When Zr$_2$PbSrO$_6$ (space group Pmm2) is calculated with DFT (r2SCAN), the formation energy is -3.13 eV per atom.
We ran MACE-MPA-0 (machine-learned potential) on RbInSe (space group Cmcm) and found that its formation energy is -0.49 eV per atom.
When ilmenite-type lithium tantalate (space group R-3) is calculated with DFT (r2SCAN) (remark: doubtful: it includes the strain energy of another functional's geometry), the formation energy is -2.93 eV per atom. As measured, LiTaO3 (hexagonal, R3c) has a formation enthalpy of -1419.2 kJ/mol (298 K).
When RePtS$_4$ (space group P2/m) is calculated with DFT-PBE (remark: doubtful: it includes the strain energy of another functional's geometry), the formation energy is -0.21 eV per atom.
We ran r²SCAN+rVV10 on Re$_2$Se$_3$Te (space group P3m1) (remark: doubtful: it includes the strain energy of another functional's geometry) and found that its formation energy is -0.03 eV per atom.
When hafnium silicate (space group P2$_1$) is calculated with DFT-PBEsol, the formation energy is -3.01 eV per atom. Experiment gives HfSiO4 (I41/amd) a formation enthalpy of -2050 kJ/mol (powder, 298 K, drop solution calorimetry).
When tantalum arsenide (space group P6$_3$mc) is calculated with DFT-PBE (remark: doubtful: it includes the strain energy of another functional's geometry), the formation energy is 0.21 eV per atom.
When GaAgAu$_4$La$_2$ (space group R-3m) is calculated with DFT-PBE, the formation energy is -0.62 eV per atom.
When KScHf2O6 (space group Amm2) is calculated with DFT-PBE, the formation energy is -3.14 eV per atom.
When Al$_2$In$_4$B$_2$Sb$_3$As$_5$ (space group Amm2) is calculated with r²SCAN+rVV10 (remark: doubtful: it includes the strain energy of another functional's geometry), the formation energy is -0.08 eV per atom.
We ran PET-OMat-S (machine-learned potential) on Pb$_2$STe (space group R-3m) and found that its formation energy is -0.46 eV per atom.
We ran DFT (LDA) on Sc$_2$GeSb$_2$Te$_7$ (space group P-3m1) and found that its formation energy is -0.54 eV per atom.
We ran DFT-PBEsol on Hg4SSeTe2 (space group Pmm2) (remark: doubtful: it includes the strain energy of another functional's geometry) and found that its formation energy is -0.08 eV per atom.
When InScGe (space group F-43m) is calculated with PET-MAD-S 1.6 (machine-learned potential), the formation energy is 0.12 eV per atom.
We ran PET-MAD-S 1.6 (machine-learned potential) on Al$_5$Ga$_2$ScN$_8$ (space group P-42m) and found that its formation energy is -1.39 eV per atom.
When InYAg$_2$Te$_4$ (space group I-4) is calculated with SevenNet-l3i5 (machine-learned potential), the formation energy is -0.53 eV per atom.
We ran DFT-PBEsol on AgRb$_5$Te$_3$ (space group P-62m) and found that its formation energy is -0.76 eV per atom.
We ran LAK on SnTiS$_4$ (space group C2/m) (remark: doubtful: it includes the strain energy of another functional's geometry) and found that its formation energy is -0.92 eV per atom.
When CaZnAsBr (space group R3m) is calculated with DFT-PBEsol, the formation energy is -0.59 eV per atom.
When ZrLi$_2$SO$_6$ (space group R3) is calculated with TPSS (remark: doubtful: it includes the strain energy of another functional's geometry), the formation energy is -1.92 eV per atom.
We ran DFT (r2SCAN) on Zn$_5$MgS$_3$Se$_3$ (space group P3m1) and found that its formation energy is -1.01 eV per atom.
We ran DFT (r2SCAN) on Ti$_2$HfPb$_3$O$_9$ (space group Cmmm) and found that its formation energy is -2.65 eV per atom.
We ran DFT-PBE on LuYMgGe$_2$ (space group Cmmm) (remark: doubtful: it includes the strain energy of another functional's geometry) and found that its formation energy is -0.71 eV per atom.
When WTi2VO8 (space group Pm) is calculated with DFT-PBEsol, the formation energy is -2.66 eV per atom.
When YTaS2 (space group R-3m) is calculated with PET-OMAD-S (machine-learned potential), the formation energy is -1.25 eV per atom.
We ran DFT-PBE on cotunnite-type calcium fluoride and found that its formation energy is -3.85 eV per atom. When CaF2 (α, Fm-3m) is measured, the formation enthalpy is -1220.2 kJ/mol (298 K).
When lithium niobite (space group P-3m1) is calculated with DFT-PBEsol, the formation energy is -2.03 eV per atom.
When Ni$_2$ZrSrSb$_2$ (space group R3m) is calculated with MACE-MPA-0 (machine-learned potential), the formation energy is -0.68 eV per atom.
We ran r²SCAN+rVV10 on ZrY$_2$SiO$_7$ (space group Cm) and found that its formation energy is -3.62 eV per atom.
When SnCdAu$_{10}$ (space group C2) is calculated with DFT (r2SCAN) (remark: doubtful: it includes the strain energy of another functional's geometry), the formation energy is -0.05 eV per atom.
We ran DFT-PBEsol on HgPbSTe (space group R3m) and found that its formation energy is -0.12 eV per atom.
When GaAuSi (space group F-43m) is calculated with DFT-PBE, the formation energy is 0.06 eV per atom.